DFT results

When CoSi2 (Fm-3m) is measured, the work function is 4.62 eV (polycrystal). Within PBEsol, the (110) facet of CaF2-type cobalt disilicide (film 7.5 angstroms in thickness) is found to have a work function of 5.03 eV.
Within PBEsol, the (111) facet of L12 cerium trialuminide (film 19.9 angstroms in thickness) is found to have a work function of 3.45 eV.
The (11-20) facet of In$_2$PSb in R-3m (film 8.0 angstroms in thickness) was studied in PBE, where its work function equals 4.13 eV.
Experimentally, SnTe (cubic, Fm-3m) has a work function of 5.4 eV (298 K). The (110) facet of rock-salt tin(II) telluride (film 11.3 angstroms in thickness) was studied in PBE, where its work function equals 4.40 eV.
Within r2SCAN, the (001) facet of palladium nickel silicide (PdNiSi$_2$) in P2$_1$/m (film 11.8 angstroms in thickness) is found to have a work function of 4.62 eV.
Measurements on PtSi (Pnma) find a work function of 4.97 eV. The (100) facet of orthorhombic platinum silicide in Pnma (film 11.3 angstroms in thickness) was studied in PBEsol, where its work function equals 5.04 eV.
Within revPBE+D3, the (100) facet of intermetallic Au$_3$In in Pmmn (film 7.1 angstroms in thickness) is found to have a work function of 4.43 eV.
Measurements on Te (P3121) find a work function of 4.95 eV. Within PBEsol, the (100) facet of tellurium (Te) in Cmmm (film 11.3 angstroms in thickness) is found to have a work function of 4.69 eV.
The (0001) surface of ScCd3 in P63/mmc (9.6 Å film) was studied in optB86b-vdW, where its work function equals 4.10 eV.
The (110) facet of half-Heusler HfNiSi (film 6.1 angstroms in thickness) was studied in RPBE, where its work function equals 3.93 eV.
The point defect As$_\text{Te}$ (next to 2 Bi and 1 Sb) in a sheet of BiSbSeTe$_2$ (1 out of 8) was studied in HSE06, where its work function equals 5.46 eV.
The (001) surface of delta′-Ti2N in I41/amd (4.4 Å film) was studied in BLYP, where its work function equals 2.99 eV.
The (110) facet of intermetallic NiAl$_4$ in I4/m (film 8.6 angstroms in thickness) was studied in PBE, where its work function equals 4.28 eV.
The (110) facet of vanadium cobalt silicide (VCoSi) in F-43m (film 3.8 angstroms in thickness) was studied in r2SCAN, where its work function equals 4.40 eV.
The (10-10) facet of intermetallic NiAuSn$_2$ in P-3m1 (film 10.9 angstroms in thickness) was studied in PBE, where its work function equals 4.32 eV.
Within rSCAN, the (11-20) surface of AlB2 in P6/mmm (6.0 Å film) is found to have a work function of 4.97 eV.